First-principles data

orthorhombic ScYO3 [Imma, no. 74], hafnium replacing yttrium, 1/6 substitution by DFT-PBEsol -> computed widest gap near the Fermi level 3.363 eV, computed gap between filled and empty levels 0.000 eV; vs measured: ScYO3 (phase not stated): band gap = 5.8 eV (film, co-sputtered on Ge)
β-NiUO4 by PBEsol+U+SOC -> computed widest gap near the Fermi level 1.841 eV, computed gap between filled and empty levels 1.841 eV
orthorhombic Ti3GeO8 [Cmmm, no. 65] by HISS -> computed widest gap near the Fermi level 3.907 eV, computed gap between filled and empty levels 3.907 eV
keatite (SiO2) by HSEsol -> computed widest gap near the Fermi level 7.498 eV, computed gap between filled and empty levels 7.498 eV; vs measured: SiO2 (quartz, P3121): band gap = 9.0 eV (approximate)
rhombohedral Cu3Na2KP2 [R-3m, no. 166], magnesium replacing sodium, 1/8 substitution by AK13 -> computed widest gap near the Fermi level 0.679 eV, computed gap between filled and empty levels 0.000 eV
orthorhombic ordered Ga0.125Al0.875As [Amm2, no. 38] by hybrid DFT (HSE06) -> computed widest gap near the Fermi level 2.085 eV, computed gap between filled and empty levels 2.085 eV
HgZn3S3Se [R3m], neutral Zn-on-Hg antisite, 32-atom cell by hybrid DFT (HSE06) -> computed widest gap near the Fermi level 1.980 eV, computed gap between filled and empty levels 1.980 eV
trigonal Zn5Mg3S5Se3 [P3m1, no. 156], iodine replacing selenium (site 3 of 3), 1/12 substitution by r²SCAN+D3(BJ)-ATM -> computed widest gap near the Fermi level 2.051 eV, computed gap between filled and empty levels 0.000 eV
monoclinic Pb7Se4Te3 [Cm, no. 8] by hybrid DFT (HSE06) -> computed widest gap near the Fermi level 0.794 eV, computed gap between filled and empty levels 0.794 eV
orthorhombic Ga3In5P3As5 [Pmm2, no. 25], neutral missing arsenic atom (site 4 of 4), 32-atom supercell by hybrid DFT (HSE06) (remark: doubtful: the moment doesn't fit the electron count, so bands are partly filled on this k-mesh) -> computed widest gap near the Fermi level 0.562 eV, computed gap between filled and empty levels 0.000 eV, net spin moment of the cell 0.500 μB, largest spin moment on one atom 0.062 μB
monoclinic CuPt2S4 [P2/m, no. 10], silver replacing copper, doped with 25% silver by hybrid DFT (HSE06) -> computed widest gap near the Fermi level 0.970 eV, computed gap between filled and empty levels 0.970 eV
orthorhombic Al4CO4 [Cmc21, no. 36], gold replacing aluminum (site 3 of 3), 1/24 substitution by hybrid DFT (HSE06) -> computed widest gap near the Fermi level 3.067 eV, computed gap between filled and empty levels 1.713 eV
Cd3Zn3S5Se [P1] by DFT-PBEsol (remark: doubtful: it relaxed to a cell whose proportions differ from the given one's by over 8%) -> computed widest gap near the Fermi level 0.972 eV, computed gap between filled and empty levels 0.972 eV
monoclinic BiPb2ScO6 [P21/c, no. 14], neutral missing bismuth atom, 40-atom supercell by DFT (r2SCAN) -> computed widest gap near the Fermi level 0.293 eV, computed gap between filled and empty levels 0.000 eV
M-YTaO4 [C2/c], Sn substituting for Y, 1 in 4 by DFT (LDA) -> computed widest gap near the Fermi level 1.766 eV, computed gap between filled and empty levels 0.000 eV; vs measured: undoped YTaO4 (C2/c): band gap = 5.0 eV (transmittance)
LiNbO3-type TiZnO3 by mBEEF -> computed widest gap near the Fermi level 3.329 eV, computed gap between filled and empty levels 3.329 eV; vs measured: TiZnO3 (R-3): band gap = 3.1 eV
chalcopyrite CdSiAs2, niobium replacing cadmium, 1/10 substitution by r²SCAN+rVV10 (remark: doubtful) -> computed widest gap near the Fermi level 0.342 eV; vs measured: undoped CdSiAs2 (I-42d): band gap = 1.55 eV
LiAgAl2Se4 [I-4], neutral Al vacancy (site 2 of 2), 32-atom cell by hybrid DFT (HSE06) (remark: doubtful: the run may have ended in a false, metastable or unconverged electronic or spin state) -> computed widest gap near the Fermi level 2.608 eV, computed gap between filled and empty levels 0.000 eV, net spin moment of the cell 1 μB, largest spin moment on one atom 0.114 μB
monoclinic PdSiS3 [C2/m, no. 12], gold replacing palladium, 1/6 substitution by DFT (LDA) -> computed widest gap near the Fermi level 0.746 eV, computed gap between filled and empty levels 0.000 eV
rhombohedral PtBi2NiO6 [R3, no. 146] by hybrid DFT (HSE06) -> computed widest gap near the Fermi level 2.526 eV, computed gap between filled and empty levels 2.526 eV, largest spin moment on one atom 1.732 μB
monoclinic HfSe3 [P21/m, no. 11], magnesium replacing hafnium, doped with 6.25% magnesium by CAM-B3LYP (remark: doubtful) -> computed widest gap near the Fermi level 1.981 eV, computed gap between filled and empty levels 1.981 eV; vs measured: undoped HfSe3 (ZrSe3 type, P21/m): optical gap = 1.02 eV (diffuse reflectance spectroscopy)
monoclinic ordered Zr0.5Ti0.5S2 [C2/m, no. 12] by r²SCAN+D3(BJ)-ATM -> computed widest gap near the Fermi level 0.598 eV, computed gap between filled and empty levels 0.598 eV
Mg2SiO4 [Fd-3m], Mn substituting for Si, 1 in 8 by hybrid DFT (HSE06) (remark: doubtful) -> computed widest gap near the Fermi level 2.333 eV; vs measured: undoped Mg2SiO4 (forsterite, Pnma): band gap = 8.7 eV (300 K, normal-incidence specular reflectance)
orthorhombic Al3GaIn2Sb6 [Pmm2, no. 25] by DFT (r2SCAN) -> computed widest gap near the Fermi level 0.841 eV, computed gap between filled and empty levels 0.841 eV
Sc2GaAl3N6 [P4mm], Co substituting for Al (site 3 of 3), 1 in 12 by AM05 -> computed widest gap near the Fermi level 0.592 eV, computed gap between filled and empty levels 0.592 eV
hexagonal Ta4SrO11 [P6322, no. 182], hafnium replacing tantalum (site 2 of 2), 1/8 substitution by hybrid DFT (HSE06) -> computed widest gap near the Fermi level 2.973 eV, computed gap between filled and empty levels 1.919 eV, net spin moment of the cell 1 μB, largest spin moment on one atom 0.442 μB
21R-SiC [R3m], Mg substituting for Si (site 3 of 7), 14.3% Mg by r²SCAN+rVV10 (remark: doubtful) -> computed widest gap near the Fermi level 0.686 eV; vs measured: undoped SiC (21R, R3m): band gap = 2.86 eV (exciton energy gap, at 4.2 or 6 K)
Cs2RbInI4 [P2/m], Hg substituting for In, 1 in 4 by HISS -> computed widest gap near the Fermi level 2.186 eV, computed gap between filled and empty levels 1.068 eV, net spin moment of the cell 1 μB, largest spin moment on one atom 0.513 μB
HgZnSeTe [P1], Ag substituting for Zn (next to 2 Se and 2 Te), 1 in 8 by DFT (r2SCAN) -> computed widest gap near the Fermi level 0.243 eV, computed gap between filled and empty levels 0.000 eV
monoclinic ZnCs2Po2 [C2/c, no. 15], cadmium replacing zinc, 1/6 substitution by DFT-PBEsol -> computed widest gap near the Fermi level 1.365 eV, computed gap between filled and empty levels 1.365 eV
LiUO3 [R3c] by DFT (r2SCAN) -> computed widest gap near the Fermi level 1.847 eV, computed gap between filled and empty levels 1.293 eV
orthorhombic Al3In3P2As4 [C222, no. 21], neutral arsenic antisite on the aluminum site (next to 4 As), 24-atom supercell by TM (remark: doubtful) -> computed widest gap near the Fermi level 0.221 eV